{"compound": "SbVZr", "system": "(100)-oriented slab, around 8 Å in thickness, indices relative to the ordered structure's axes, outermost Sb exchanged for As", "method": "r²SCAN", "remark": "doubtful", "spin polarisation near the Fermi level [%]": 8.13, "largest spin moment on one atom [μB]": 2.548}
{"compound": "Au2AgSn", "space_group": "P4/mmm", "system": "Cd substituting for Ag, 1 in 8", "method": "r²SCAN", "density of states within about 0.4 eV of the Fermi level [states/eV per atom]": 0.287}
{"compound": "Cu₃Pt₂", "space_group": "Pm, No. 6", "method": "SG4", "density of states within about 0.4 eV of the Fermi level [states/eV per atom]": 0.584}
{"compound": "CGa₃N₃Si", "space_group": "Pm, No. 6", "system": "neutral nitrogen antisite on the gallium site (site 1 of 3), 32-site supercell", "method": "HSE", "theoretical widest gap near the Fermi level [eV]": 1.695, "theoretical gap between filled and empty levels [eV]": 1.695, "net spin moment of the cell [μB]": 2, "largest spin moment on one atom [μB]": 0.708}
{"compound": "SnZr₃", "space_group": "Pmmn, No. 59", "method": "PET-OMAD-S (machine-learned potential)", "formation energy [eV/atom]": -0.41}
{"compound": "NbTi₂", "space_group": "I4/mmm, No. 139", "method": "HISS", "density of states within about 0.2 eV of the Fermi level [states/eV per atom]": 1.243, "mean Fermi velocity [10⁵ m/s]": 3.585}
{"compound": "TaZn₃", "space_group": "P6₃/mmc, No. 194", "system": "(0001) slab, film 11.1 angstroms in thickness", "method": "r²SCAN", "density of states within about 0.2 eV of the Fermi level [states/eV per atom]": 0.502}
{"compound": "CaMo₆Te₆", "space_group": "P6̄, No. 174", "system": "neutral native tellurium interstitial, 26-site supercell", "method": "HSE", "remark": "doubtful: a hybrid seldom loses a moment, so this one has probably kept a false state from its start", "theoretical gap between filled and empty levels [eV]": 0.000, "net spin moment of the cell [μB]": 0.001, "largest spin moment on one atom [μB]": 0.734}
{"compound": "BiLaY", "space_group": "P4/nmm, No. 129", "system": "(100) slab, film 11.5 angstroms in thickness", "method": "r²SCAN+SOC", "theoretical band gap [eV]": 0.00}
{"compound": "Sc₂Te₃", "space_group": "C2/m, No. 12", "system": "neutral native scandium interstitial, 30-atom supercell, Te-rich conditions", "method": "HSE", "remark": "doubtful: it includes the strain energy of another functional's geometry", "formation energy [eV]": 2.75}
{"compound": "Ti3Nb2Al2C3", "space_group": "R3m", "system": "neutral C vacancy (site 3 of 3), 40-atom cell, from the pure elements", "method": "PET-MAD-S 1.6 (machine-learned potential)", "formation energy [eV]": 3.30}
{"compound": "CoFe₂Mn₂", "space_group": "R3m, No. 160", "system": "(112̄0) slab, film 3.6 angstroms in thickness", "method": "GGA-PBEsol", "remark": "doubtful", "mean distance to the nearest neighbour [Å]": 2.349, "distance between the film's outermost nuclei [Å]": 2.678, "shortest distance between two atoms [Å]": 2.272}
{"compound": "Ag₂AsS₄Tl", "space_group": "I222, No. 23", "system": "(100) slab, film 10.0 angstroms in thickness", "method": "rSCAN", "remark": "doubtful: the cells may differ in a second way, such as a distortion that only some of them made, so their differences needn't come from the stated change", "theoretical band gap [eV]": 1.22}
{"compound": "B₂InV₅", "space_group": "Immm, No. 71", "method": "HSE", "density of states within about 0.4 eV of the Fermi level [states/eV per atom]": 0.340}
{"compound": "TiTaB3", "space_group": "Cmcm", "system": "neutral Ta vacancy, 50-atom cell, from the pure elements", "method": "GGA-PBEsol", "formation energy [eV]": 5.04}
{"compound": "AuBa₂Cu", "space_group": "R3m, No. 160", "method": "GGA-PBEsol", "lowest optical phonon at the zone centre (negative if imaginary) [cm⁻¹]": 48.96}
{"compound": "AsCsZn", "space_group": "P6̄m2, No. 187", "system": "(112̄0) slab, film 4.2 angstroms in thickness", "method": "r²SCAN+SOC", "ionization potential [eV]": 3.04}
{"compound": "W2IrRh", "system": "(110) film, about 8 Å thick, with Cu for the outermost Rh", "method": "HSE", "density of states within about 0.2 eV of the Fermi level [states/eV per atom]": 0.557}
{"compound": "Mo2IrNiGe2", "space_group": "P-4m2", "system": "(001) surface, 12.6 Å film", "method": "PBEsol+DMFT", "largest lasting moment of a d shell in the paramagnet [μB]": 0.821, "largest instantaneous moment of a d shell [μB]": 1.940, "mass enhancement of the quasiparticles": 1.699}
{"compound": "CuO₈P₂Sr₂", "space_group": "C2/m, No. 12", "system": "(001) slab, film 12.6 angstroms in thickness", "method": "HSE", "remark": "not the ground state", "electron affinity [eV]": 3.44}
{"compound": "CGeSi₆", "space_group": "R3m, No. 160", "system": "(112̄0) slab, film 7.4 angstroms in thickness", "method": "r²SCAN", "work function [eV]": 5.06}
{"compound": "Pt₂SrZr₂", "space_group": "I4/mmm, No. 139", "system": "neutral strontium vacancy, 25-site supercell", "method": "GGA-PBEsol", "density of states within about 0.4 eV of the Fermi level [states/eV per atom]": 0.597}
{"compound": "Ge₂PdY", "space_group": "C2/m, No. 12", "system": "nickel atom occupying a palladium lattice site, substituted fraction x = 1/8", "method": "HSE", "remark": "doubtful: the cells may differ in a second way, such as a distortion that only some of them made, so their differences needn't come from the stated change", "density of states within about 0.4 eV of the Fermi level [states/eV per atom]": 0.261}
{"compound": "n = 3 Ruddlesden–Popper O₁₀Sr₄Ti₃", "method": "r²SCAN", "theoretical widest gap near the Fermi level [eV]": 2.260, "theoretical gap between filled and empty levels [eV]": 2.260, "observed": "O10Sr4Ti3 (I4/mmm): band gap 3.39 eV (film, 49.3 nm, in the basal plane, ellipsometry and reflectivity)"}